Computed values

Calculations on rock salt SrTe in Fm-3m, no. 225 with BLYP yield a bulk modulus of 29 GPa. Experiment gives it a bulk modulus of 40 GPa.
Calculations on zinc blende AlP with RPBE yield a bulk modulus of 79 GPa. Experiment gives it a bulk modulus of 95 GPa.
With HSE06+D3, Reuss's bound, as under hydrostatic pressure, we obtain for titanite (CaO$_{5}$SiTi) in C2/c, no. 15 a bulk modulus of 138 GPa. As measured, it has a bulk modulus of 131.4 GPa (titanite structure, A2/a, isothermal, high-pressure phase, fit to data above 3.6 GPa, K' fixed at 4, high-pressure X-ray diffraction).
With LAK, we obtain for fluorite O$_{2}$Th a bulk modulus of 189 GPa. In the lab, it shows a bulk modulus of 193 GPa (single crystal, 298 K, from ultrasonic single-crystal constants).
With rVV10, we obtain for antiferroelectric orthorhombic HfO$_{3}$Pb a bulk modulus of 132 GPa. Measurements on it find a bulk modulus of 142 GPa (orthorhombic perovskite).
With vdW-DF2, we obtain for akimotoite (MgO$_{3}$Si) a bulk modulus of 179 GPa. In the lab, it shows a bulk modulus of 212 GPa (ilmenite structure, 298 K, adiabatic).
Calculations on MnWO4 in P2/c with RPBE, Reuss's bound, as under hydrostatic pressure yield a bulk modulus of 90 GPa. In experiments on it, the bulk modulus is 131 GPa (single crystal, high-pressure single-crystal diffraction of Macavei and Schulz).
With vdW-DF3-opt2, we obtain for omega-B$_{2}$W a bulk modulus of 328 GPa. In the lab, B2W (P63/mmc) shows a bulk modulus of 349 GPa (powder, ultrasonic).